Simulation summary

(100) AgNiIn surface (#107), 6.3 Å slab by RPBE -> calculated energy gap 0.00 eV
Sn4GeCSi10 (#6) by SCAN -> calculated energy gap 0.00 eV
WSSe (#160), 2D sheet, 3L by HSE06@PBE -> calculated energy gap 0.98 eV; vs lab value: WSSe (R3m): optical gap = 1.84 eV (film, 1 layer, photoluminescence band centre)
(10-10) Al5GaN6 surface (#157), 14.1 Å slab by r²SCAN -> calculated energy gap 3.49 eV
AlB3N4 (#156) by HSE06 -> calculated energy gap 4.91 eV
(110) AlAs surface, 6.1 Å slab by SCAN -> calculated energy gap 0.52 eV; vs lab value: bulk AlAs (F-43m): band gap = 2.16 eV (298 K)
zinc-blende InAs (F-43m) by r2SCAN0 -> calculated energy gap 1.62 eV; vs lab value: band gap = 0.42 eV (zinc blende)
(001) columbite-type SnO2 surface, 10.5 Å slab by LDA -> calculated energy gap 0.47 eV; vs lab value: SnO2 (Pbcn): band gap = 3.74 eV (film, optical transmission)
GeSiO4 (#4) by PBE -> calculated energy gap 4.00 eV
Co2CuAl, (001) film, about 8 Å thick (on the ordered crystal's own axes), with In for the outermost Al by r²SCAN -> calculated energy gap 0.00 eV
Al3GaN4 (#215) by PBE0 -> calculated energy gap 5.38 eV; vs lab value: Al3GaN4 (alloy, P63mc): band gap = 5.2 eV (film, doped, 295 K, photoluminescence)
(001) HfTa2Si6 surface (#21), 19.9 Å slab by WC -> calculated energy gap 0.00 eV
B20 FeSi by HSE06 -> calculated energy gap 1.49 eV; vs lab value: band gap = 0.06 eV (electrical transport)
HfGeSiN4 (#24) by AM05 -> calculated energy gap 2.68 eV
Nb2OC (#44) by PBE -> calculated energy gap 0.00 eV
MgZn2O3 (#8) by LDA -> calculated energy gap 1.48 eV; vs lab value: MgZn2O3 (alloy, P63mc): band gap = 3.99 eV (film, optical transmission)
SnPS3 (#148), 2D sheet, 1-layer-thick film by PBEsol -> calculated energy gap 1.61 eV
(11-20) GaAl3O6 surface (#148), 4.9 Å slab by PBEsol -> calculated energy gap 3.38 eV; vs lab value: GaAl3O6 (alloy, R-3c): band gap = 7.88 eV (film, XPS energy-loss onset)
(001) C49-TiSi2 surface, 5.3 Å slab by PBEsol -> calculated energy gap 0.00 eV; vs lab value: bulk TiSi2 (C49, Cmcm): band gap = 0 eV (metallic, no gap)
B2 MgAg (Pm-3m) by LDA -> calculated energy gap 0.00 eV; vs lab value: band gap = 0 eV (metallic, no gap)
(11-20) CoNiCu2Al6 surface (#156), 6.1 Å slab by LDA -> calculated energy gap 0.00 eV
WS2 (Pmn21), sheet, 1 layer by PBE+D3(BJ) -> calculated energy gap 0.00 eV; vs lab value: WS2 (phase not stated): optical gap = 1.97 eV (monolayer, 298 K, neutral A exciton emission peak, on SiO2/Si, photoluminescence)
MgCd4ZnSeS5 (#6) by LDA -> calculated energy gap 1.25 eV
LiAlF4, (110)-oriented film, about 9 Å thick, with hydrogen in place of the outermost fluorine by PBE -> calculated energy gap 5.71 eV
InAl3O6 (#146) by PBE+D3 -> calculated energy gap 3.74 eV
Cu3TaSe3S (R3m) by PBEsol -> calculated energy gap 1.57 eV
GaN, (10-10)-oriented film, about 14 Å thick, with indium in place of the outermost gallium by PBE+D3 -> calculated energy gap 0.63 eV
C2Si (P3m1), (11-20) surface, 5.9 Å film by r²SCAN -> calculated energy gap 0.56 eV
(10-10) MgIn5 surface (#189), 10.1 Å slab by r²SCAN -> calculated energy gap 0.00 eV
LaHg2 (P6/mmm), (11-20) surface, 5.0 Å film by r2SCAN+D4 -> calculated energy gap 0.00 eV
In6AlGaP8 (#6) by PBE+D3 -> calculated energy gap 0.83 eV
KNaGeAs2 (#5) by PBE -> calculated energy gap 0.70 eV